{"formula": "W3VO8", "sg": "Cmmm", "xc": "DFT (PBE)", "remark": "doubtful", "ΔH_f [eV/atom]": -2.02}
{"formula": "WMoSi4", "sg": "P2", "xc": "DFT-LDA", "remark": "doubtful: it includes the strain energy of another functional's geometry", "ΔH_f [eV/atom]": -0.46}
{"formula": "BaMnPb2", "sg": "I4/mmm", "xc": "DFT (PBE)", "remark": "not the ground state", "electronic density of states near the Fermi level (within about 0.2 eV) [states/eV per atom]": 0.872, "spin polarization around the Fermi energy [%]": -3.15, "largest local spin magnetic moment μ_spin [Bohr magnetons]": 3.803}
{"formula": "TiMoN2", "sg": "P-6m2", "case": "P-6m2 order with 6% unlike pairs", "xc": "DFT (PBE)", "calculated density [g/cm³]": 7.157, "mean nearest-neighbour distance [angstrom]": 2.154, "a [angstrom]": 2.901, "unit-cell parameter c [angstrom]": 21.88}
{"formula": "YScAl2N4", "sg": "Fmmm", "xc": "DFT (r2SCAN)", "remark": "doubtful: it includes the strain energy of another functional's geometry", "ΔH_f [eV/atom]": -1.56}
{"formula": "ordered Zr0.2Ti0.8N", "sg": "Immm", "case": "+2% biaxial strain in the (001) plane", "xc": "PET-OMAD-S (machine-learned potential)", "cell volume per atom [Å³ per atom]": 10.1}
{"formula": "ordered Hf0.75Zr0.25S2", "sg": "C2/m", "xc": "PBE+D3(BJ)", "calculated band-gap energy [eV]": 0.77}
{"formula": "Sr2SnPbO6", "sg": "P4/mmm", "xc": "DFT (PBEsol)", "ΔH_f [eV/atom]": -1.99}
{"formula": "TiO2", "sg": "P3121", "xc": "DFT (PBE)", "calculated direct band gap [eV]": 3.368, "measured": "TiO2 (anatase, I41/amd): smallest direct gap 3.98 eV (experiment quoted from earlier work)"}
{"formula": "VPbS2", "sg": "P6_3/mmc", "case": "-1% biaxial strain in the (11-20) plane", "xc": "DFT (r2SCAN)", "cell volume per atom [Å³ per atom]": 19.9}
{"formula": "InLiO", "sg": "P4222", "case": "at 2 GPa", "xc": "DFT (PBE)", "a [angstrom]": 6.350, "unit-cell parameter c [angstrom]": 4.948, "calculated density [g/cm³]": 4.586, "mean nearest-neighbour distance [angstrom]": 1.954, "minimum first-shell coordination distance d_min of In [angstrom]": 2.274, "longest center-to-vertex distance in the In coordination polyhedron [angstrom]": 2.274}
{"formula": "In2GaAl3Sb6", "sg": "Cm", "xc": "DFT (PBE)", "ΔH_f [eV/atom]": -0.14}